First-principles data

Formula & Space group & Functional & Remark & Result & experiment \\
\hline
antiperovskite RhFe₃N & - & DFT-r2SCAN & - & site magnetic moment (max.) 2.74 μ_B; spontaneous magnetization 1.98 T; absolute DOS spin polarization at E_F 78 %; energetic preference for ferromagnetism over the lowest-lying alternative ordering 116 meV per magnetic atom & saturation moment per atom 1.66 μB (powder, saturation magnetisation) \\
AlRh₄FeSc₂B₂ & #127 & DFT-r2SCAN & - & net magnetization 0.00 μB per atom & - \\
SnCo₂NiO₆ & #146 & r2SCAN+U+rVV10 & - & density 6.62 g/cm3; signed distance to the hull of all other phases (positive above) 66 meV per atom & - \\
MnCr₂Ge & #59 & DFT-r2SCAN & - & density 6.69 g/cm3; signed distance to the hull of all other phases (positive above) 30 meV per atom; cohesive energy E_c 3.57 eV atom⁻¹; density of states at the Fermi level 0.40 per eV per atom & - \\
AlMnPt₂ & #139 & the RPA on formation and cohesion (on r2SCAN's orbitals) & from α-Mn & RPA formation energy -0.85 eV atom⁻¹ & - \\
WLaSr₃N₅ & #1 & DFT-r2SCAN & - & net magnetization 0.00 μB per atom & - \\
RhMg₂H₅ & #129 & DFT-r2SCAN & - & enthalpy of formation -0.38 eV atom⁻¹ & - \\
NbZnF₆ & #62 & DFT-r2SCAN & - & calculated electronic band gap 1.33 eV & - \\